DFT results

When monoclinic Ni₅Al in P2/m is calculated with PBE, the magnetization M is 0.33 Bohr magnetons per atom. We ran r2SCAN on orthorhombic NdRhCuGe₂ in Cmme (remark: 4f levels left out) and found that its computed Eg is 0.00 eV. We ran VASP (PBE, rigid bands) on Cl|Si1Ge4Si1|H at +0.5% strain with 10.5×10¹² holes per cm² and found that its Stark shift ΔEg is -64 meV, its gate electrode voltage is -1.45 V and its capacitive effective thickness is 1.73 nm. We ran PBE on tetragonal MgPdAuIn in P4/nmm and found that its average volume per atom is 18.1 Å³/atom. When interstitial H in ZnAl2S4 in Fd-3m is calculated with the study of a defect (r2SCAN+rVV10, against HSE06's band edges), the ΔHf of the defect at EF = E_VBM + Eg/2 in its most favorable growth limit is 1.83 eV. When orthorhombic bismuth trifluoride is calculated with r2SCAN, the magnetization M is 0.00 Bohr magnetons per atom. We ran our DFT code (r2SCAN) on beryllium-doped AlAs containing 40 mol% GaAs, with a dopant concentration of 10^19.3 cm⁻³, after growth in 10^−1 bar of hydrogen at 600 °C and anion share 0.5 followed by annealing at 450 °C and found that its log₁₀(p/cm⁻³) is 19.30 and its dopant supersaturation is -0.0523 eV. We ran our DFT code (PBEsol) on Si: silicon with 1 B, 1 P and 1 H added, and 1 Si removed, in charge state +1, structure b6b2bb and found that its energy difference ΔE with respect to the starting configuration is -0.28 eV. We ran a hybrid's calculation of manganese's light (HSE06 ΔSCF on r2SCAN+U's structure, scaled to measurement) on orthorhombic SrCdZnF₆ in Aea2 and found that its Eem(Mn²⁺) is 2.20 eV. We ran HSE06 on orthorhombic aluminum oxybromide in Pca2₁ and found that its computed smallest direct gap is 4.38 eV. When LiB in P63/mmc is calculated with PBE, the D_calc is 1.37 g/cm^3, the decomposition energy ΔEd (compound minus competing phases) is -11 meV atom⁻¹, the cohesive energy Ec is 4.10 eV per atom and the density of states at the Fermi level is 0.18 per eV per atom. When monoclinic Mg₃CuZn₂As₄ in Pm is calculated with r2SCAN, the magnetization M is 0.00 Bohr magnetons per atom. When the (101) surface of tetragonal ThPtSi in I4₁md is calculated with r2SCAN+rVV10, the surface energy is 1.92 J m⁻². When the (010) surface of orthorhombic LaBi₃O₄I₄ in Amm2 is calculated with HSE06, with the vacuum from r2SCAN+rVV10, the ionization energy (HSE06) is 6.12 eV and the electron affinity (EA) from the HSE06 hybrid functional is 3.62 eV. We ran HSE06 on Ba2SeS in R-3m and found that its computed Eg is 2.93 eV. When delafossite CuCoO₂ is calculated with r2SCAN, the bulk modulus is 206 GPa. We ran VASP (PBEsol) on GaAs grown in a hydrogen ambient (10^−1 bar, 700 °C, anion share 0.9) with Zn at a doping level of 10^20.1 cm⁻³ and given a post-growth anneal at 400 °C (remark: in holes, at the solubility limit) and found that its log10 doping limit (cm⁻³) is 20.64. We ran PBE on the (100) surface of AcSe in Fm-3m and found that its work function Φ is 2.30 eV. We ran r2SCAN on Na3InV2O8 in C2/m and found that its EST (electron) is 0.69 eV and its self-trapped electron level depth is 1.79 eV. When cubic cesium hexafluoroaluminate is calculated with r2SCAN, the average volume per atom is 19.9 Å³/atom. Experiment gives it a volume of 20.26 Å³/atom (diffraction). We ran r2SCAN on a neutral nitrogen monovacancy (V_N) in tetragonal KLaBe₄N₄ in P4/nbm and found that its vacancy-induced change in total magnetic moment is 0.00 μ_B. We ran r2SCAN on MgBH2F2(BF4) in P1 and found that its average volume per atom is 11.6 Å³/atom. We ran r2SCAN+rVV10 on tetragonal LiB₂PS₂ in I4̄m2 and found that its average volume per atom is 13.7 Å³/atom. When tetragonal LaSb₂O₄Cl in P4/mmm is calculated with r2SCAN, the E_f is -2.12 eV per atom. When Rb2In2HfO6 in C2/m is calculated with r2SCAN, the hydrogenic donor ionization energy ED is 62.27 meV, the aB* of a hydrogen-like donor is 10.5 Å and the static relative permittivity εr screening a point charge is 11.2. We ran PET-OMat corrected by r2SCAN, by classical dynamics on Ba2ErSbO6 in Fm-3m (remark: an upper limit) and found that its log10 O self-diffusivity (or upper limit) in MD simulations with a DFT-corrected force field at T = 1200 K and 2% O-site vacancy concentration is -7.27 cm²/s and its log O-ion conductivity (or upper bound) at 1200 K with 2% O vacancies is -1.90 log₁₀ of S/cm. We ran the free ion's multiplets on tetragonal Cs₂YbI₂Br₂ in I4/mmm and found that its μ_eff (free f ion, 300 K) is 0.00 μ_B. We ran r2SCAN on hexagonal SmMgPd in P6̄2m and found that its E_f is -0.68 eV per atom. When monoclinic Lu₃Cu₄Sn₄ in C2/m is calculated with r2SCAN, the E_f is -0.47 eV per atom. When ThTeF2 in P21/m is calculated with r2SCAN+D4, the magnetization M is 0.00 Bohr magnetons per atom. We ran VASP (PBEsol with hybrid band edges) on Ge, doped with 10^20.35 cm⁻³ Ga, grown at 450 °C with 10^−3.5 bar of hydrogen and found that its log₁₀(p/cm⁻³) is 20.35. When monoclinic NbTe₂I₂ in C2/m is calculated with vdW-DF-cx, the computed Eg is 0.06 eV.